Task: estimate the MACE-MPA-0+D3(BJ) (machine-learned potential) result for a neutral $\mathrm{V_{O}}$ center (next to 6 Zn) in MgZn$_{2}$O$_{3}$ in P$\bar{3}$m1, trigonal (relative to the pure elements, supercell of 24 atoms).
Answer: defect formation energy 4.89 eV

Q: What does optPBE-vdW give for Sn substituting for Ga in MgPd2Ga in P63/mmc (1 in 8) (remark: doubtful: it includes the strain energy of another functional's geometry)?
A: The ΔE$_{sub}$ is 0.37 eV.

Task: estimate the r²SCAN result for the (100) facet of dicobalt germanide in Pnma, orthorhombic (film thickness 7.4 Å).
Answer: density of states within about 0.2 eV of the Fermi energy 0.763 states/eV per atom, DOS spin polarization near E$_{F}$ -50.19 % and highest spin magnetic moment among all atomic sites 2.015 μ_B

Q: What does BEEF-vdW give for Cd$_{4}$AlZn$_{7}$S$_{12}$ in P3m1, trigonal (far configuration) (remark: doubtful: it includes the strain energy of another functional's geometry)?
A: The pairwise interaction energy ΔE$_{int}$ (positive = repulsive) is 0.005 eV.

Q: What does r²SCAN give for a neutral Ga vacancy (site 2 of 4) in Ga4N3As in Pm (32-atom cell, from the pure elements)?
A: The defect formation energy is 2.71 eV.

Task: estimate the PBEsol+D3 result for Ba$_{5}$BiSbO$_{2}$ in Cm, monoclinic.
Answer: electron effective mass m* 0.57 m_e

Task: estimate the TM result for the (110) facet of lead diselenide in Pa$\bar{3}$, cubic (film thickness 10.1 Å).
Answer: conduction band minimum below the vacuum level 3.28 eV

Task: estimate the r²SCAN result for the (11$\bar{2}$0) facet of Mg$_{4}$ZnSe$_{5}$ in R3m, rhombohedral (film thickness 6.2 Å).
Answer: E$_{surf}$ 0.54 J m-2

Q: What does TASK give for a sheet of BiSe2 in C2/m (1 layer)?
A: The ionization energy is 5.61 eV.

Task: estimate the GGA-PBEsol result for the (101) surface of Sc2Ge in P4/nmm (10.6 Å film).
Answer: vacuum work function 2.69 eV

Q: What does r2SCAN+SOC give for a $\mathrm{Cd_{Cu}}$ center in PtNiCuAl$_{3}$ in P3m1, trigonal (1 in every 6 substituted)?
A: The ΔE$_{sub}$ is 1.77 eV.

Q: What does r²SCAN give for a $\mathrm{Zn_{Mg}}$ center in Sr$_{4}$Mg$_{3}$ in Cmmm, orthorhombic (1 in every 12 substituted)?
A: The density of states within about 0.4 eV of the Fermi energy is 1.017 states/eV per atom.

Q: What does DFT-LDA give for the (101) facet of platinum silicide in I4/mcm, tetragonal (film thickness 8.0 Å)?
A: The density of states within about 0.2 eV of the Fermi energy is 0.479 states/eV per atom.

As measured, bulk Ti3Ir (A15, Pm-3n) has a band gap of 0 eV (a metal, no gap).
Q: What does HSE03 give for the (010) facet of Ti$_{3}$Ir in Immm, orthorhombic (film thickness 6.6 Å)?
A: The theoretical band gap E$_{g}$ is 0.00 eV.

Task: estimate the r2SCAN+rVV10 result for Hg$_{6}$Zn$_{3}$TeS$_{5}$Se$_{3}$ in Cm, monoclinic (far configuration).
Answer: theoretical widest gap in the density of states around E$_{F}$ 0.227 eV and theoretical gap between the highest occupied and lowest unoccupied levels 0.227 eV

Task: estimate the r²SCAN result for a $\mathrm{In_{Cu}}$ center in Pt$_{2}$CuAl in P4/mmm, tetragonal (12.5% In substitution).
Answer: density of states within about 0.4 eV of the Fermi energy 0.213 states/eV per atom

Task: estimate the HISS result for the (100) surface of MoCoNi2Si5 in I-4m2 (7.5 Å film).
Answer: density of states within about 0.2 eV of the Fermi energy 0.237 states/eV per atom

Q: What does GGA-PBEsol give for La2Y3 in R-3m?
A: The atomic volume is 32.2 Å³ per atom.

Q: What does r2SCAN+rVV10 give for a $\mathrm{Ti_{La}}$ center in potassium lanthanum sulfide in R$\bar{3}$m, rhombohedral (1 in every 7 substituted)?
A: The cell spin magnetic moment is 1 μ_B and the highest spin magnetic moment among all atomic sites is 0.885 μ_B.

Experimentally, Cu2O (cubic, Pn-3m) has a density of 6 g/cm³ (298 K).
Task: estimate the r²SCAN result for copper(I) oxide in P4$_{3}$2$_{1}$2, tetragonal.
Answer: length of lattice vector a 3.709 Å, c 11.15 Å, ρ$_{calc}$ 6.196 g/cm^3, mean nearest-neighbor separation 1.855 Å and minimum interatomic distance 1.855 Å

Task: estimate the r²SCAN result for Mg2ScSn3 in Cmmm.
Answer: density of states within about 0.2 eV of the Fermi energy 0.427 states/eV per atom

Task: estimate the HISS result for the (001) surface of TiRh in Cmcm (8.5 Å film).
Answer: density of states within about 0.2 eV of the Fermi energy 0.434 states/eV per atom

Experiment gives GeAs2 (Pbam) a = 10.16, b = 14.76, c = 3.728 Å (on the paper's own axes).
Q: What does r2SCAN+D3(BJ) give for germanium diarsenide in Pbam, orthorhombic?
A: The length of lattice vector a is 10.28 Å, the unit-cell edge length b is 14.92 Å, the c is 3.728 Å, the ρ$_{calc}$ is 5.171 g/cm^3, the mean nearest-neighbor separation is 2.444 Å and the average interlayer spacing is 7.459 Å.

Q: What does DFT-LDA give for the (010) facet of GeSiO$_{4}$ in Cmmm, orthorhombic (film thickness 9.2 Å)?
A: The ionization energy is 7.80 eV.

Q: What does OFR2 give for a neutral $\mathrm{Au_{Ga}}$ center (site 2 of 2) in Sc$_{4}$AuGa$_{3}$ in P4/mmm, tetragonal (relative to the pure elements, supercell of 32 atoms) (remark: doubtful: it includes the strain energy of another functional's geometry)?
A: The defect formation energy is -0.59 eV.

Q: What does N12 give for the (100) facet of SrCaTe$_{4}$ in P4/nbm, tetragonal (film thickness 13.7 Å)?
A: The E$_{surf}$ is 0.35 J m-2.

Q: What does sX-LDA give for the (11$\bar{2}$0) facet of In$_{2}$Al$_{3}$P$_{4}$Sb in R3m, rhombohedral (film thickness 8.2 Å) (remark: doubtful: it includes the strain energy of another functional's geometry)?
A: The E$_{surf}$ is 0.78 J m-2.

Q: What does GGA-PBEsol give for a $\mathrm{Cu_{Co}}$ center in CoNi in R$\bar{3}$m, rhombohedral (5.56% Cu substitution)?
A: The density of states within about 0.4 eV of the Fermi energy is 1.178 states/eV per atom, the DOS spin polarization near E$_{F}$ is -62.78 %, the cell spin magnetic moment is 39.26 μ_B and the highest spin magnetic moment among all atomic sites is 1.688 μ_B.

Q: What does PET-OMat-S (machine-learned potential) give for Ta$_{2}$Rh$_{2}$In in I4/mmm, tetragonal?
A: The bulk modulus B$_{0}$ is 152 GPa.

Task: estimate the mTASK result for the (100) facet of Pb$_{2}$HgS$_{3}$ in C2/m, monoclinic (film thickness 12.0 Å).
Answer: conduction band minimum below the vacuum level 2.43 eV

Task: estimate the HSEsol result for the (11$\bar{2}$0) facet of tristrontium dibismuthide in P$\bar{3}$m1, trigonal (film thickness 11.2 Å).
Answer: ionization energy 3.48 eV

Task: estimate the rev-vdW-DF2 result for a (010)-cut slab of Ba$_{2}$YS$_{3}$ (thickness ≈ 13 Å, indices referred to the ordered cell).
Answer: vacuum work function 2.76 eV